Rb2Cu2HfS4 (C222) (+3% uniaxial strain along [001]) was studied in AM05 (remark: without LO-TO splitting), where its highest phonon wavenumber at q = 0 (without LO–TO splitting) equals 386 cm^-1.
Within DD-r2SCANH, PbZn$_{3}$S$_{4}$ (P$\bar{4}$3m, cubic) is found to have a theoretical band-gap energy of 1.81 eV.
Within PBEsol, LaY$_{3}$Pd$_{4}$O$_{10}$ (Pm, monoclinic) (+2.4% biaxial strain in the (001) plane) is found to have a cell volume per atom of 12.8 Å³ per atom.
VNO (I4$_{1}$md, tetragonal) was studied in optB88-vdW, where its formation energy from the elements equals -1.76 eV/atom.
Within r²SCAN, InPSTe$_{3}$ (P1, triclinic) is found to have a unit cell dimension a of 6.210 Å, a unit-cell edge length b of 6.334 Å, a cell parameter along the c axis of 6.688 Å, a density ρ of 4.638 g cm⁻³, an avg. NN distance r$_{NN}$ of 2.355 Å and a mean nearest-neighbour (NN) separation for tellurium of 2.495 Å.
Ti$_{2}$Si (P4/nmm, tetragonal) was studied in BEEF-vdW, where its cell volume per atom equals 15.7 Å³ per atom.
As$_{2}$SSe$_{2}$ (R$\bar{3}$m, rhombohedral) was studied in r2SCAN+D3(BJ), where its formation energy from the elements equals -0.12 eV/atom.
LaBiO$_{2}$Se (I4mm, tetragonal) was studied in PBEsol, where its elastic stiffness constant C$_{13}$ equals 39.33 GPa, its elastic stiffness constant C$_{33}$ equals 110.8 GPa, its elastic stiffness constant C$_{44}$ equals 10.52 GPa and its ν (Hill average) equals 0.338.
tetragonal zircon BiVO4 (I41/amd) (+0.75% biaxial strain in the (001) plane) was studied in HSE06, where its unit cell dimension a equals 7.366 Å, its cell parameter along the c axis equals 6.381 Å, its density ρ equals 6.215 g cm⁻³, its avg. NN distance r$_{NN}$ equals 1.822 Å, its shortest V nearest-neighbour distance equals 1.702 Å and its distance from vanadium to the furthest atom in its first coordination sphere equals 1.702 Å. Measurements on unstrained BiVO4 (I41/amd) find a = 7.305, c = 6.463 Å (300 K, synchrotron powder XRD). Measurements on unstrained BiVO4 (dreyerite, I41/amd) find a density of 6.25 g/cm³ (X-ray).
Within r²SCAN, Li$_{5}$Cu$_{3}$ (P4/mmm, tetragonal) is found to have a DOS near E$_{F}$ (about ±0.2 eV) of 0.355 states/eV per atom.
Zn$_{2}$TiGeO$_{6}$ (R3, rhombohedral) was studied in SevenNet-l3i5+D3(BJ) (machine-learned potential) (remark: without LO-TO splitting), where its highest phonon wavenumber at q = 0 (without LO–TO splitting) equals 733 cm^-1.
Zr$_{3}$CuAl$_{3}$Si$_{2}$ (P$\bar{6}$2m, hexagonal) was studied in PET-MAD-S 1.6 (machine-learned potential), where its incompressibility equals 123 GPa.